DFT results

[PBE+D3(BJ)] PdPt3Te4 (space group Cm), +2% biaxial strain in the (010) plane: a-axis length = 13.47 angstrom, b lattice parameter = 3.904 angstrom, lattice parameter c = 7.007 angstrom, density = 11.00 g/cm³, mean nearest-neighbor separation = 2.608 angstrom, shortest Pd–X distance (X in the first shell) = 2.619 angstrom
[revPBE+D3(BJ)] zinc-blende lead telluride (space group F-43m): volume per atom = 47 Å^3/atom; vs observed: PbTe (Fm-3m): volume = 29.18 Å³/atom (diffraction)
[rev-vdW-DF2] Cs4ZrSnI12 (space group R-3m): harmonic mean of the directional hole effective masses = 0.994 m_e
[SCAN] SnSi3Ge4 (space group P3m1): density of states N(E) averaged over approximately E_F ± 0.2 eV = 0.059 states/eV per atom
[GGA-PBEsol] Sn2GeSiO8 (space group P2/m), +4.5% biaxial strain in the (001) plane: a-axis length = 4.749 angstrom, b lattice parameter = 3.144 angstrom, lattice parameter c = 8.658 angstrom, density = 5.989 g/cm³, mean nearest-neighbor separation = 1.907 angstrom, shortest O–X distance (X in the first shell) = 1.752 angstrom
[GGA-PBEsol] Hf2GeSiTe2 (space group P-4m2), +1% biaxial strain in the (001) plane (remark: doubtful): volume per atom = 21 Å^3/atom
[GGA-PBE] Ni4Ag3In3 (space group P2/m): shortest Ni–X distance (X in the first shell) = 2.587 angstrom, longest Ni–X distance (X = first-shell neighbor) = 2.934 angstrom
[MACE-MPA-0 (machine-learned potential)] Os2GaP (space group P21): volume per atom = 14 Å^3/atom
[PET-OMat-S (machine-learned potential)] LiPdIn2 (space group Fm-3m): E_form = -0.5 eV atom⁻¹
[GGA-PBE] CsNaF2 (space group R-3m): volume per atom = 20 Å^3/atom
[GGA-PBE] NbAg (space group Cmmm): density of states N(E) averaged over approximately E_F ± 0.2 eV = 0.772 states/eV per atom, ⟨v_F⟩ = 5.344 10⁵ m/s
[GGA-PBEsol] antiperovskite Co3SnC (space group Pm-3m): magnetic moment per atom = 0.3 Bohr magnetons per atom